| Compound | Space group | Case | Method | Remark | Result | observed |
|---|---|---|---|---|---|---|
| K3LuV2O8 | P-3m1 | - | PBE+U | - | cell parameter a 5.944 Å; c-axis length 7.647 Å | a = 5.855, c = 7.578 Å (293 K, diffraction) |
| orthorhombic YScInN3 | Imm2 | with the lattice vectors of YScGaN3 | WC | - | electron band mass 0.35 m_e | - |
| Eu2CrC2 | Pnma | - | PBE+U | - | cell parameter a 6.569 Å; unit-cell edge length b 5.283 Å; c-axis length 11.23 Å | - |
| tetragonal Fe2RhCoAl4 | P4/mmm | - | PBE | - | heat of formation -0.6 eV/atom | - |
| orthorhombic ZnCrTe2 | Pmmm | - | MACE-MPA-0 (machine-learned potential) | not the ground state | heat of formation -0.1 eV/atom | - |
| Ge5Si3 | P3m1 | +1.5% biaxial strain in the (0001) plane, other dimensions held | PBE | without LO-TO splitting | maximum zone-center phonon frequency (no LO-TO splitting) 384 cm⁻¹ | - |
| WMo2SnTe8 | - | sheet, uniaxial strain of +1.5% in the sheet plane, transverse to the shortest primitive vector | PBE+D3(BJ) | - | cell parameter a 3.484 Å; unit-cell edge length b 6.360 Å; mean nearest-neighbour (NN) spacing 2.774 Å; geometric thickness (center to center of the outermost atoms) 11.22 Å; minimum first-shell coordination distance d_min of Sn 2.901 Å; longest Sn–X distance (X = first-shell neighbor) 3.484 Å | - |
| cubic ordered In0.75Al0.25P | I-43m | - | PBEsol | - | DOS within ~0.2 eV of EF 0.372 states/eV per atom | - |
| monoclinic LaLuSi2O7 | C2 | applied [100]–[010] shear of +6.75% | r²SCAN | - | strain energy per atom 9.023 meV atom⁻¹; shear component of the stress tensor 3.206 GPa | - |
| tetragonal NaCa | P4/mmm | with the lattice vectors of SrCa | r²SCAN | doubtful | mean Fermi speed 6.093 10⁵ m/s | - |
| trigonal ordered AlTe0.25Se0.25S0.5 | P3m1 | - | GW (G₀W₀@PBE) | - | calculated electronic band gap 1.2 eV | - |
| cubic Ba2TiSnO6 | Fm-3m | - | PBE | - | heat of formation -2.7 eV/atom | - |
| monoclinic Si8C3Ge5 | Cm | ε_biax = +1.2% in the (001) plane | PET-OMat-S (machine-learned potential) | - | strain energy per atom 3.212 meV atom⁻¹; average in-plane stress (σxx + σyy)/2 (tensile > 0) 2.424 GPa | - |
| L12 Ni3Au | - | - | LDA | - | DOS within ~0.2 eV of EF 1.708 states/eV per atom; mean Fermi speed 2.176 10⁵ m/s; spin polarization ratio near the Fermi energy -74.93 %; largest atomic spin magnetic moment 0.515 Bohr magnetons | - |
| tetragonal ordered Mg0.2Hg0.8Te | I-4m2 | - | PET-OMat-S (machine-learned potential) | - | average volume per atom 36 Å3/atom | - |
| hexagonal MgAl2SiO6 | P-6m2 | - | MACE-MPA-0+D3(BJ) (machine-learned potential) | - | average volume per atom 10 Å3/atom | - |
| monoclinic SnSi5C6 | Cm | under biaxial strain of -3.6% in the (001) plane, other dimensions fixed | r²SCAN | - | electron band mass 0.36 m_e | - |
| 211 MAX phase Nb2AlC | - | ε_biax = -2% in the (11-20) plane | PBE | - | cell parameter a 3.081 Å; c-axis length 13.66 Å; volumetric mass density 6.537 g/cm^3; mean nearest-neighbour (NN) spacing 2.325 Å; minimum first-shell coordination distance d_min of Al 2.826 Å; longest Al–X distance (X = first-shell neighbor) 3.162 Å | unstrained Nb2AlC (P63/mmc): a = 3.106 Å (powder, X-ray diffraction), density 6.44 g/cm³ (ceramic) |
| orthorhombic Ga4N3As | Pmm2 | - | PBE | doubtful: the k-mesh, or the interpolation on it, may be too coarse | DOS within ~0.2 eV of EF 0.088 states/eV per atom | - |
| monoclinic WTiV2O8 | P2/m | under 4 GPa | PBE | - | cell parameter a 4.662 Å; unit-cell edge length b 2.889 Å; c-axis length 9.322 Å; volumetric mass density 6.105 g/cm^3; mean nearest-neighbour (NN) spacing 1.930 Å; minimum first-shell coordination distance d_min of V 1.898 Å | - |
| orthorhombic TaW2MoS8 | Pmm2 | - | PBE+D3(BJ) | - | heat of formation -1.0 eV/atom | - |
| hexagonal ZrCo6Ge6 | P6/mmm | - | PBEsol | - | volumetric mass density 8.815 g/cm^3; mean nearest-neighbour (NN) spacing 2.427 Å; cell parameter a 4.991 Å; c-axis length 7.690 Å; mean distance between the zirconium site and the 20 closest atoms 3.015 Å | density 8.45 g/cm³, a = 5.061, c = 7.808 Å (single crystal, X-ray diffraction) |
| FePd | P-6m2 | - | PBE | - | net magnetic moment μ 1.6 Bohr magnetons per atom | FePd (disordered fcc, Fm-3m): saturation moment per atom 1.5 μB (298 K, atomically disordered) |
| hexagonal HfW3C2 | P63/mmc | under biaxial strain of +2% in the (0001) plane, other dimensions fixed | vdW-DF-cx | - | DOS within ~0.4 eV of EF 0.778 states/eV per atom; strain energy per atom 19.92 meV atom⁻¹; average in-plane stress (σxx + σyy)/2 (tensile > 0) 10.80 GPa | - |
| FeZnAsCl | Cm | - | PBE+D3(BJ) | - | average volume per atom 22 Å3/atom | - |
| tetragonal Si5C3Ge2 | I-4m2 | ε_biax = +0.8% in the (001) plane | PBE+SOC | - | DOS within ~0.2 eV of EF 0.196 states/eV per atom | - |
| YbSnWO6 | P4mm | - | SevenNet-0 (machine-learned potential) | - | average volume per atom 14 Å3/atom | - |
| monoclinic Ca5CdO6 | Cm | uniaxial strain ∥ [100]: +1.5% | PBEsol | - | strain energy per atom 1.339 meV atom⁻¹; σ_uniaxial (tensile > 0) 1.837 GPa | - |
| wurtzite BeS | P63mc | at 20 GPa | PBE | - | calculated minimum direct energy gap 5.154 eV | - |
| trigonal Mn3HgSTe3 | P3m1 | with the lattice vectors of Mg3HgSTe3 | LDA | - | net magnetic moment μ 1.9 Bohr magnetons per atom | - |
| cubic double perovskite La2CoFeO6 | - | - | PBE | doubtful | harmonic mean of the directional hole effective masses 0.386 m_e | - |
| rhombohedral SbGaAs2 | R3m | - | LDA | - | lowest zone-centre optic mode frequency (negative when imaginary) 20.30 cm⁻¹ | - |